First-principles data

crystal, space group, system, functional, volume [A^3/atom], experiment
Be3ZnSeTe3, No. 6, +1% biaxial strain parallel to (100), GFN1-xTB (tight binding), 22.5, -
zinc-blende HgSe, F-43m, -1% biaxial strain in the (110) plane, SCAN, 28.8, unstrained HgSe (F-43m): volume = 28.07 Å³/atom (diffraction)
Na2CdGeSe4, No. 121, -, PET-OMat-S (machine-learned potential), 25.2, -
zinc-blende CaTe, -, -, PBEsol, 43.1, CaTe (Fm-3m): volume = 31.93 Å³/atom (diffraction)
In4BAs3Sb2, Cm, -, PBEsol, 26.9, -
MgIr2Sn2, No. 164, -0.75% biaxial strain parallel to (11-20), r2SCAN, 18.7, -
Ga3Al2As3P2, No. 8, -, HSE06, 21.9, -
Mg5S4Te, I-4m2, -2% biaxial strain in the (001) plane, MACE-MPA-0 (machine-learned potential), 25.0, -
TaAu, Cmmm, -, HSE06, 17.3, -
LaSeCl, No. 62, -, HSE06, 25.2, -
La3BiO3, C2/m, -, MACE-MPA-0 (machine-learned potential), 22.7, -
CsClF6, No. 166, -1% uniaxial deformation along [11-20], SCAN+rVV10, 16.6, -
MgHgS2, No. 122, -, r2SCAN, 24.2, -
Ti3W, No. 71, -, vdW-DF-C09, 16.3, -
InTaO4, No. 65, -, PET-OMat-S (machine-learned potential), 12.8, InTaO4 (P2/c): volume = 11.98 Å³/atom (diffraction)
K2NaBi, P63/mmc, -2% biaxial strain in the (0001) plane, PBEsol, 37.7, -
GeBiTe2Se, No. 5, -, rVV10, 33.1, -
CdZn2S3, No. 186, -, HSE06, 21.8, -
Pt2AgGa, No. 139, -, r2SCAN, 15.3, -
AgLa2C3O9F, No. 187, -, r2SCAN, 12.4, -
Nb6Cr, No. 12, -, BEEF-vdW, 17.3, -
Cd2Zn3O5, No. 119, -, GAM, 14.6, -
Zr3N2, No. 167, -, r2SCAN, 14.5, -
Na3H2F, No. 164, -, r2SCAN+D3(BJ)+SOC, 12.7, -
TaTiB4, No. 47, 1/1 superlattice, PET-MAD-S 1.6 (machine-learned potential), 8.8, -
Zn3SiGe2P6, No. 5, -, PBEsol, 19.3, -
HfIr2Ga, No. 139, -, r2SCAN, 15.6, -
CaCu, No. 221, -, AM05, 21.7, -
SrAl2O4, No. 40, -, rigid-ion Morse (force field), 13.5, SrAl2O4 (P21): volume = 13.71 Å³/atom (diffraction)
NbMoSi, Fmmm, -, r2SCAN, 15.3, -
Fe2NiSi, No. 44, -, r2SCAN, 11.1, -
H2Sb2ZrO6, No. 164, -, r2SCAN+D3(BJ), 14.9, -